{"compound": "tetragonal ordered PdSe₀.₇₅S₀.₂₅", "space_group": "P4₂/nmc, No. 137", "method": "DFT-r2SCAN", "V/N [Å³/atom]": 21.1}
{"compound": "La10Pb5I2", "space_group": "Cm", "method": "DFT-r2SCAN", "V/N [Å³/atom]": 34.1}
{"compound": "trigonal PbB₂O₃F₂", "space_group": "P31m, No. 157", "method": "DFT-HSE06", "V/N [Å³/atom]": 10.8}
{"compound": "tetragonal BaCu₄S₃", "space_group": "P4/mmm, No. 123", "method": "DFT-r2SCAN", "V/N [Å³/atom]": 17.2, "experimental value": "BaCu4S3 (Cmcm): volume 18.24 Å³/atom (diffraction)"}
{"compound": "Pd3ScO4", "space_group": "Pm-3n", "method": "DFT-r2SCAN", "V/N [Å³/atom]": 11.8}
{"compound": "NpGa6", "space_group": "I4/mcm", "method": "DFT-r2SCAN", "V/N [Å³/atom]": 19.3}
{"compound": "SrMgZnBi2", "space_group": "P3m1", "method": "HSE06+D3", "V/N [Å³/atom]": 28.6}
{"compound": "AgInBr2", "space_group": "Cmcm", "method": "HSEsol", "V/N [Å³/atom]": 30.7}